According to OFR2, anti-CdI2-type ditantalum carbide (+2.4% shear deformation between [11-20] and [1-100]) (remark: doubtful) has a mean Fermi velocity of 4.182 10⁵ m/s. According to HSE06, Cd2HgZnS4 [R3m] has a computed band gap of 1.57 eV. According to vdW-DF3-opt1, CrW$_{2}$ [C2/m, #12] has a density of states within about 0.2 eV of the Fermi level of 0.590 states/eV per atom. When unstrained AlAs (F-43m) is measured, the volume is 22.67 Å³/atom (diffraction). At the r2SCAN level, wurtzite AlAs [P63mc] (+1.2% uniaxial strain along [0001]) shows a volume of 23.0 Å³/atom.